Experiment gives InN (P63mc) a Vickers hardness of 11.2 GPa and a Debye temperature of 660 K (wurtzite, calorimetric, calorimetry). Experiment gives InN (P63mc) a C44 of 55 GPa (film, grazing-incidence inelastic x-ray scattering). wurtzite InN (P63mc) was studied in PET-OMat-S (machine-learned potential), where its elastic constant C44 equals 51.26 GPa, its Poisson's ratio (Hill average) equals 0.298, its Vickers hardness (empirical estimate) equals 8.401 GPa, its longitudinal speed of sound in a polycrystal equals 5.391 km/s, its transverse speed of sound in a polycrystal equals 2.893 km/s and its elastic Debye temperature equals 381.0 K.